We ran PBE hop and exchange barriers with kinetic Monte Carlo on the Pd(100) surface kept at 425 K and dosed with silver at 100 ML/s and found that its fraction of atoms incorporated into the seed layer by exchange is 0.0 %.
We ran the learned potential PET-MAD, at its own relaxed structure and not DFT's on RuSeZr (space group #129) and found that its volume after relaxation with a machine learning potential is 19.00 Å³ per atom, its formation energy ΔE_f with structures relaxed and evaluated by a machine-learned interatomic potential is -0.747 eV atom⁻¹ and its MLIP energy above competing phases (MLIP-relaxed structures) is 313 meV atom⁻¹.
We ran r2SCAN+D4 on NOV (space group #129) and found that its crystallographic density D_x is 3.82 g/cm³ and its energy relative to competing phases is 288 meV atom⁻¹.
We ran hybrid DFT (HSE06) on ClLu3O3S (space group #166) and found that its calculated VBM–CBM gap is 4.35 eV.
We ran HSE06+D3 on C2K2MgO6 (space group #166) and found that its atomic volume is 11.7 Å³ per atom.
We ran r2SCAN+D4 on Cl2TeTh (space group #11) and found that its crystallographic density D_x is 6.37 g/cm³ and its energy relative to competing phases is 27 meV atom⁻¹.
When CaSiN2 (space group I-42d) is calculated with a calculation of Ce³⁺'s light (PBEsol ΔSCF and a learned potential's force constants), the width of each of the two Ce³⁺ emission bands at room temperature is 173 meV.
We ran r2SCAN+rVV10 on a (21-30)-oriented BiCuTe2 surface (space group #186) and found that its surface formation energy is 0.44 J m⁻².
When ZrO2:Ge,Y with a 3-fold V_O beside both dopants (Δμ(O) = −3 eV) is calculated with our DFT code (r2SCAN, Freysoldt), the photoionization energy of the first trapped electron is 3.02 eV, the U (correlation energy) is -0.492 eV and the binding energy (BE) is 1.25 eV.
When AgClO2Sr2 (space group #166) is calculated with DFT (r2SCAN), the ion-clamped dielectric constant (r²SCAN) is 3.50.
We ran VASP (PBE, half hole) on H2N–Si(O)–NH–Si(NH)–NH2 dimers at −1% strain and found that its O 1s XPS peak shift is -1.04 eV and its Si 2p core-level shift of the right atom is 1.43 eV.
We ran DFT (PBE) on NbNi2Pt6 (space group #162) and found that its atomic volume is 14.9 Å³ per atom.
When a (100)-oriented InLu surface (space group #123) is calculated with DFT (PBE), the surface formation energy is 1.13 J m⁻².
We ran r2SCAN+rVV10 on a (001)-oriented GaS4TlZn surface (space group #82) and found that its VBM depth below vacuum (semi-local functional) is 5.27 eV and its electron affinity at the semilocal level is 3.78 eV.
We ran PET-MAD, on a structure that it relaxed and DFT didn't on a (100)-oriented arsenopyrite-type CoSb2 surface and found that its carbon adatom adsorption energy E_ad predicted by an ML potential on its own relaxed structure is 3.69 eV, its MLIP adsorption energy of CO (MLIP-relaxed structure) is -1.80 eV and its ΔE_C* − ΔE_CO* (ML potential, structure optimized with the same potential) is 5.49 eV.
We ran RPBE on CoTaTe2 (space group P21/c) (compare: structure) and found that its V_RPBE is 30.98 Å³ per atom, its ΔE_f (RPBE) is -0.316 eV atom⁻¹ and its highest RPBE on-site magnetic moment is 0.00 Bohr magnetons. In experiments on CoTaTe2 (P21/c), the volume is 22.21 Å³/atom (298 K, diffraction).